| compound | space group | system | method | remark | result | lab value |
|---|---|---|---|---|---|---|
| triclinic C22H10Cl4N2 | P-1 | at p = 6 GPa | HSE06+D3 | - | longest C–neighbour distance in the first coordination sphere 1.423 Å; relative volume change -22.73 % | - |
| α-trizinc diphosphide | - | +2.4% uniaxial deformation along [001] | PET-OMat-S+D3(BJ) (machine-learned potential) | - | mean atomic volume 18 Å3/atom | unstrained Zn3P2 (P42/nmc): volume = 18.59 Å³/atom (diffraction) |
| tetragonal BaCaCuZn4Ge3 | P-4m2 | (001) biaxial strain, ε = +1.5% | HSE | - | computed band-gap energy 0.0 eV | - |
| Cd2Sn2STe3 | P4mm | - | r²SCAN | - | electronic density of states near the Fermi level (within about 0.2 eV) 0.244 states/eV per atom | - |
| cubic YSe (yttrium monoselenide) | Fm-3m | keeping the YS lattice | r2SCAN+SOC | - | electronic density of states near the Fermi level (within about 0.2 eV) 0.416 states/eV per atom; mean Fermi velocity ⟨v_F⟩ 9.791 10⁵ m/s | - |
| trigonal RePtS3Se | P3m1 | - | rVV10 | without LO-TO splitting | highest-frequency Γ mode without LO–TO splitting 323 cm-1 | - |
| hexagonal Ta2VMn3 | P63/mmc | - | MACE-MPA-0 (machine-learned potential) | - | elastic constant C44 42.07 GPa; ν_H 0.379; polycrystalline longitudinal sound velocity 5.037 km/s; aggregate shear-wave velocity V_S 2.226 km/s; Debye temperature Θ_D from the average sound velocity 313.7 K | - |
| orthorhombic La3TaS7 | Cmcm | (001) biaxial strain, ε = +2% | mBEEF | - | computed minimum direct band gap 1.547 eV | - |
| Al4AsSb3 | I-42m | - | evGW0@r2SCAN | - | computed minimum direct band gap 1.815 eV | - |
| tetragonal LaCoPb | P4/nmm | - | WC | - | total magnetic moment per atom 0.3 μ_B/atom | - |
| HfS5 | Cmcm | on the lattice of TiS5 | r2SCAN+D3(BJ) | - | 589 nm refractive index 2.797; 193 nm refractive index 2.454; k (193 nm) 1.878 | - |
| tetragonal Bi2S2Te | I4/mmm | - | r2SCAN+D4 | - | mean atomic volume 27 Å3/atom | - |
| orthorhombic C3Si | Pmma | (001) biaxial strain, ε = +1.5% | GGA-PBEsol | - | E_strain 6.601 meV atom⁻¹; mean in-plane stress (negative in compression) 8.760 GPa | - |
| Hg2Cd2S3Se | P4/mmm | on the lattice of Pb2Cd2S3Se | BEEF-vdW | - | electronic density of states near the Fermi level (within about 0.2 eV) 0.322 states/eV per atom | - |
| rhombohedral CB4Cl6O | R3m | +3% [0001]/[11-20] shear strain | r²SCAN | doubtful | orientationally averaged effective hole mass (harmonic average) 4.335 mₑ | - |
| Li5HF4 | R-3m | +1.5% biaxial strain in the (0001) plane | LDA | - | orientationally averaged effective hole mass (harmonic average) 1.500 mₑ; E_strain 1.809 meV atom⁻¹; mean in-plane stress (negative in compression) 2.463 GPa | - |
| trigonal NiPt3O8 | P-3m1 | (0001) biaxial strain, ε = +0.75% | rev-vdW-DF2 | - | computed band-gap energy 0.6 eV | - |
| trigonal Ga5Al3Te3Se5 | P3m1 | at p = 0.5 GPa | M06-SX | - | computed band-gap energy 1.2 eV | - |
| alpha-stannous selenide | Pnma | +3.38% [010]/[001] shear strain | r2SCAN+rVV10 | - | computed band-gap energy 0.9 eV | unstrained SnSe (orthorhombic GeS type, Pnma): band gap = 0.9 eV |
| Sc3Hf2N4 | R-3m | +1% uniaxial strain along [0001], other dimensions held | r²SCAN | - | nearest-neighbor distance averaged over all atoms 2.245 Å; shortest Sc–neighbor distance in the first coordination shell 2.228 Å; longest Sc–neighbour distance in the first coordination sphere 2.267 Å | - |
| anorpiment (arsenious sulfide) | - | - | mTASK | - | computed minimum direct band gap 3.105 eV | As2S3 (phase not stated): smallest direct gap = 2.9 eV (single crystal, optical absorption and reflectivity) |
| coesite (silicon(IV) oxide) | C2/c | -0.8% uniaxial deformation along [001] | non-SCC DFTB (tight binding) | - | E_strain 0.252 meV atom⁻¹; applied uniaxial stress (σ > 0 for tension) -0.838 GPa | - |
| α-tellurium(IV) oxide | P41212 | - | PET-MAD-S 1.6 (machine-learned potential) | - | mean atomic volume 15 Å3/atom | volume = 14.66 Å³/atom (diffraction) |
| monoclinic Sr6AsP2At3 | C2/m | -2% uniaxial deformation along [100] | r²SCAN | - | lattice constant a 7.788 Å; length of lattice vector b 13.82 Å; c-axis lattice parameter 16.33 Å; ρ 4.943 g cm⁻³; nearest-neighbor distance averaged over all atoms 3.168 Å; shortest P–neighbor distance in the first coordination shell 3.007 Å | - |